Simulation summary

GdN [Fm3̄m, #225], under biaxial strain of +1% in the (110) plane, other dimensions fixed by PBE => calculated bandgap 0.00 eV [lab value: GdN (Fm-3m): band gap = 0.95 eV (film, 95 nm, optical absorption)]
ZrW₂N₃ [I4/mmm, #139] by SevenNet-0 (machine-learned potential) => lowest zone-center optical phonon frequency (negative if imaginary) -122.5 1/cm
SnSi₂ [Cm, #8], same cell size and shape as GeSi₂ by PBE => calculated bandgap 0.00 eV
MoReS₄ [P6̄m2, #187], external pressure of 2 GPa by PBE+D3(BJ) => V/N 16.4 Å3/atom
SnAs₂S₂Te₂ [I4̄m2, #119] by MACE-MPA-0 (machine-learned potential) (remark: without LO-TO splitting) => highest phonon wavenumber at q = 0 (without LO–TO splitting) 255 1/cm
Ti₄C₃N [Pm3̄m, #221] by PBE (remark: doubtful: it includes the strain energy of another functional's geometry) => formation energy per atom -1.11 eV atom⁻¹
antifluorite Na₂O, [001], [110] shear strain component = +4.5% by LDA (remark: doubtful) => harmonic average of the effective mass of holes over crystal directions 1.375 mₑ
Fe₂PtNi [Cmmm, #65], uniaxially strained by -3% along [001] by LAK => net magnetic moment μ 1.75 μB/atom
ordered InP₀.₄As₀.₆ [R3m, #160], (112̄0)-plane biaxial strain: +0.75% by PET-OMAD-S (machine-learned potential) => V/N 27.3 Å3/atom
Ge₂SbScTe₅ [P3m1, #156] by HSEsol => calculated bandgap 0.63 eV
ordered Ba₀.₅Sr₀.₅TiO₃ [Fm3̄m, #225] by PBE => m_e* 0.57 mₑ
Nb₄C₃Si [P6₃/mmc, #194] by r2SCAN => V/N 12.6 Å3/atom
Ga₃P₂As [P3m1, #156], same cell size and shape as In₃P₂As by PBE (remark: doubtful) => elastic tensor component C44 28.47 GPa, ν_H -0.022, longitudinal acoustic velocity (polycrystalline average) 4.045 km/s, transverse elastic wave velocity in the polycrystal 2.891 km/s, elastic Debye temperature θ_D 308.8 K
NbTi3Si4 [Pmmm], -1.5% biaxial strain in the (100) plane by LDA => electronic density of states near the Fermi level (within about 0.2 eV) 0.595 states/eV per atom, energy relative to the unstrained structure 4.182 meV/atom, mean in-plane normal stress in the tension-positive convention -3.139 GPa
L12 FePt3 [Pm-3m] by LDA (remark: not the ground state) => net magnetic moment μ 1.04 μB/atom [lab value: FePt3 (disordered, Fm-3m): saturation moment per atom = 1 μB (disordered by plastic deformation, 24.9 at.% Fe)]
Ti₄NiCu₃Al₄ [Pm, #6], (001)-plane biaxial strain: -1.5% by PBE => maximum distance from Cu to its first-shell neighbors 2.926 Å, out-of-plane strain normal to (001) 0.969 %
ordered Sn₀.₅Ge₀.₅S [R3̄m, #166] by PET-MAD-S 1.6 (machine-learned potential) => elastic tensor component C44 50.29 GPa, ν_H 0.256, longitudinal acoustic velocity (polycrystalline average) 4.593 km/s, transverse elastic wave velocity in the polycrystal 2.632 km/s, elastic Debye temperature θ_D 309.3 K
chalcopyrite CuGaSe2 [I-42d], +1.6% biaxial strain in the (001) plane by PBEsol => V/N 21.8 Å3/atom [lab value: unstrained CuGaSe2 (I-42d): volume = 21.76 Å³/atom (293 K, diffraction)]
ordered LiTa₀.₅Nb₀.₅O₃ [R3̄, #148] by PBE => formation energy per atom -2.63 eV atom⁻¹
AgLiTe [Pnma] by PBEsol => m_e* 0.31 mₑ
Ti4CN3 [C2/m], +2% biaxial strain in the (010) plane by PBE => V/N 10.0 Å3/atom
TiSiO₄ [Cmmm, #65] by TPSS => harmonic average of the effective mass of holes over crystal directions 1.762 mₑ, shear modulus (VRH average) 150.1 GPa, VRH-averaged elastic modulus E 376.7 GPa
Cd2SeS [P-4m2], -0.75% biaxial strain in the (001) plane by PBE => out-of-plane strain normal to (001) 1.050 %
CsKAgScCl₆ [P4/nmm, #129] by PBE => harmonic average of the effective mass of holes over crystal directions 0.845 mₑ
ZrO2 [P42/nmc], +2.4% uniaxial strain along [110] by PBEsol => lattice parameter along the a axis 3.620 Å, c-axis lattice parameter 5.161 Å, D_calc 6.054 g/cc, nearest-neighbor distance averaged over all atoms 2.084 Å, smallest first-neighbour distance of zirconium 2.084 Å, maximum distance from Zr to its first-shell neighbors 2.084 Å [lab value: unstrained ZrO2 (tetragonal, P42/nmc): a = 5.11 Å (face-centred fluorite-type cell), density = 6.1 g/cm³]
PtPd4NiSi3 [Pm] by PBEsol => electronic density of states near the Fermi level (within about 0.2 eV) 0.245 states/eV per atom
AlTaO₄ [P4̄m2, #115] by RPBE => calculated bandgap 3.11 eV
TaVO5 [Pm] by HSE06 => calculated minimum vertical band gap 2.552 eV
CdMnCl₄, two-dimensional structure by PBE+U => net magnetic moment μ 0.83 μB/atom
BaSr2Cl6 [P-6], -3% biaxial strain in the (0001) plane by BLYP => harmonic average of the effective mass of holes over crystal directions 1.340 mₑ
CrMo₅N₆ [P3̄m1, #164] by PBE => V/N 9.7 Å3/atom
Ru₂Cu₅Al₅ [R3, #146], (0001)-plane biaxial strain: -1% by AM05 => electronic density of states near the Fermi level (within about 0.4 eV) 0.436 states/eV per atom